Computed values

[PBEsol] Ga6PAs5 (P3m1), on the lattice of Al6PAs5: harmonic mean of the directional hole effective masses = 0.082 mₑ
[PET-OMat-S (machine-learned potential)] ScCd3C (Pm-3m): Hill-averaged shear modulus GH = 14.92 GPa, isotropic Young's modulus in the Voigt–Reuss–Hill (VRH) scheme = 41.14 GPa, elastic stiffness coefficient c11 = 80.68 GPa, elastic stiffness coefficient c12 = 44.69 GPa, elastic stiffness coefficient c44 = 13.16 GPa
[MACE-MPA-0 (machine-learned potential)] MnMg2S3 (I-4m2): E_form = -1.14 eV/atom
[rVV10] SnHgSeTe (Pm), (100) in-plane biaxial strain of +0.8%: cell volume per atom = 29.6 Å³/atom
[vdW-DF2] chromium bromide CrBr3 (R-3): magnetic moment = 0.75 μ_B/atom; vs expt.: saturation moment per atom = 0.75 μB
[optB88-vdW] CdZn4S3Se2 (R3m): E_form = -0.87 eV/atom
[PBE] rutile TiO2 (P42/mnm) (remark: doubtful): effective mass of electrons = 0.88 mₑ; vs expt.: TiO2 (anatase, I41/amd): electron mass = 1 m_e (smallest effective mass, slightly oxygen-deficient)
[LDA] ordered WS0.5Se1.5 (Pmn21), (001) in-plane biaxial strain of -2.25% (remark: doubtful): effective mass of electrons = 0.39 mₑ
[LDA] ordered Ge2.5Si0.5N4 (R-3m), (0001) in-plane biaxial strain of +3% (remark: doubtful: it includes the strain energy of another functional's geometry): elastic strain energy = 53.55 meV per atom
[MACE-MPA-0 (machine-learned potential)] indium hafnium oxide In2Hf2O7 (C2/m): compression modulus = 102 GPa
[PBE] scandium indium aluminum nitride ScInAl2N4 (P2/m) (remark: doubtful): effective mass of electrons = 0.55 mₑ
[PBEsol] hafnium oxide HfO2 (Pca21): effective mass of electrons = 1.81 mₑ
[RPBE] CuZr2 (I4/mmm): cell volume per atom = 20.0 Å³/atom; vs expt.: volume = 19.33 Å³/atom (diffraction)
[LDA (VWN)] Ni4GeSi3 (R3), +3% biaxial strain in the (10-10) plane: density of states within about 0.2 eV of the Fermi energy = 0.398 states/eV per atom
[PBEsol] Bi-Pd compound BiPd (Cmc21), +1.6% biaxial (100) strain at constant perpendicular cell length: density of states within about 0.4 eV of the Fermi energy = 0.463 states/eV per atom, elastic strain energy = 6.809 meV per atom, average of the two in-plane principal stresses (tension taken as positive) = 3.213 GPa
[PBE] chromium fluoride Cr2F5 (C2/c): E_form = -2.46 eV/atom
[PET-MAD-S 1.6 (machine-learned potential)] Mo-Rh-Pt compound Mo6RhPt (P4/mmm): cell volume per atom = 15.3 Å³/atom
[r2SCAN+rVV10] HfZrCN (P3m1), +2.4% [1-100] uniaxial strain: density of states within about 0.2 eV of the Fermi energy = 0.292 states/eV per atom, average vF = 5.439 10⁵ m/s, elastic strain energy = 9.043 meV per atom, uniaxial stress (tension positive) = 9.897 GPa
[PBE] Ag-Cu-Sn compound Ag2CuSn (Pmm2), +0.5% [001] uniaxial strain: density of states within about 0.2 eV of the Fermi energy = 0.275 states/eV per atom
[HSEsol] HfSnS2Se2 (Pm), +1.6% biaxial strain in the (100) plane: calculated Eg = 0.00 eV
[PET-OMat-S (machine-learned potential)] zirconium nitride ZrN (F-43m): total energy with respect to the NaCl-type structure = 334.0 meV per atom
[PBE0@PBE] sodium chloride NaCl: calculated Eg = 7.27 eV; vs expt.: band gap = 8.5 eV (NaCl structure, approximate value)
[PBE] ordered ReS1.5Te0.5 (P3m1): magnetic moment = 0.07 μ_B/atom
[r2SCAN] tantalum niobium nitride Ta2NbN3 (R32), (10-10) in-plane biaxial strain of +1.6%: lowest Γ-point phonon frequency excluding acoustic modes (imaginary reported as negative) = 210.0 cm-1
[HSE03] barium titanium oxide BaTiO3 (Amm2), (001) in-plane biaxial strain of -1%: calculated Eg = 3.52 eV; vs expt.: unstrained BaTiO3 (P4mm): band gap = 3.3 eV
[mBJ] rutile-type NiF2: effective mass of electrons = 2.86 mₑ
[LDA] Zn3GeO4 (R3m): E_form = -1.46 eV/atom
[r2SCAN] ThCr2Si2-type BaRu2As2: lowest Γ-point phonon frequency excluding acoustic modes (imaginary reported as negative) = 76.23 cm-1
[PET-OMat-S (machine-learned potential)] Os-Pt compound OsPt2 (Immm): compression modulus = 283 GPa
[PET-OMat-S (machine-learned potential)] Hf-Ag-Sn compound Hf3Ag3Sn2 (P4mm) (remark: without LO-TO splitting): top zone-centre optical mode = 157 cm-1
[PET-OMat-S (machine-learned potential)] Ni-Ag compound NiAg (P-6m2): cell volume per atom = 14.3 Å³/atom
[PBE] ordered Mg0.5Zn0.5O (Pmn21), (001) in-plane biaxial strain of +0.8%: elastic strain energy = 0.952 meV per atom, average of the two in-plane principal stresses (tension taken as positive) = 1.571 GPa